Compound & Space group & Case & experiment & Theory & Remark & Result \\
\hline
Al1 Ga1 In1 Sb3 & P3m1, #156 & - & - & MACE-MPA-0 (machine-learned potential) & - & V/N 31.8 Å³/atom \\
InAlP2 & P-4m2 & -1% biaxial strain in the (001) plane & - & DFT (PBEsol) & without LO-TO splitting & highest phonon wavenumber at q = 0 (without LO–TO splitting) 430 cm⁻¹ \\
ThMoB4 & Cmmm & - & - & LAK & - & calculated energy gap 0.00 eV \\
Nb1 O8 Ti3 & C2/m, #12 & (001) in-plane biaxial strain of -2% & - & GFN1-xTB (tight binding) & - & V/N 9.3 Å³/atom \\
FeB$_{4}$ (iron tetraboride) & Pnnm, #58 & pressurized to 5 GPa & FeB4 (Pnnm) at ambient pressure: volume 7.28 Å³/atom (diffraction) & DFT (PBEsol) & - & V/N 6.9 Å³/atom \\
bcc gold & - & - & - & DFT (r2SCAN) & doubtful: it includes the strain energy of another functional's geometry & E − E$_{fcc}$ 25.03 meV/atom \\
rock-salt CsF & Fm-3m & at 2 GPa & - & HSE06@PBE & - & calculated smallest direct gap 7.619 eV \\
GaSc4N5 & I4/m & - & - & DFT (PBEsol) & - & E$_{f}$ -1.66 eV atom⁻¹ \\
ordered PbHf$_{0.5}$Ti$_{0.5}$O$_{3}$ & I4/m, #87 & (001) in-plane biaxial strain of -2.25% & - & DFT (PBE) & - & V/N 13.0 Å³/atom \\
CoTi & Pm-3m & - & shear modulus 54 GPa, Young's modulus 143 GPa, C11 203 GPa (rectangular parallelepiped resonance), C12 129 GPa (rectangular parallelepiped resonance), C44 68 GPa (rectangular parallelepiped resonance) & AM05 & doubtful & G$_{H}$ 46.46 GPa; aggregate Young's modulus Y (VRH) 129.3 GPa; elastic stiffness coefficient c$_{11}$ 232.3 GPa; elastic stiffness coefficient c$_{12}$ 181.9 GPa; elastic stiffness coefficient c$_{44}$ 69.92 GPa; Poisson's ratio (Hill) 0.392 \\
3C-carborundum & F$\bar{4}$3m, #216 & uniaxial strain ∥ [001]: -0.5% & unstrained SiC (3C, F-43m): smallest direct gap 6.0 eV (298 K) & DFT-LDA & - & calculated smallest direct gap 4.489 eV \\
Cu1 O1 Sc1 Te1 & Pmm2, #25 & - & - & DFT (PBE) & - & E$_{f}$ -1.38 eV atom⁻¹ \\
ordered Hf$_{0.5}$Zr$_{0.5}$O$_{2}$ & P2$_{1}$/m, #11 & - & - & DFT-LDA & doubtful & directional harmonic mean hole mass ⟨1/m$_{h}$*⟩⁻¹ 1.404 m0 \\
rutile germanium oxide & - & (001) in-plane biaxial strain of +1.5% & - & PET-OMat-S (machine-learned potential) & - & strain energy 3.869 meV/atom; average in-plane normal stress (+ tensile, − compressive) 4.017 GPa \\
Re7 W3 & P3m1, #156 & - & - & DFT (r2SCAN) & - & E$_{f}$ 0.18 eV atom⁻¹ \\
Cr1 N2 Ta1 & Imm2, #44 & - & - & MACE-MPA-0 (machine-learned potential) & - & bulk modulus B 267 GPa \\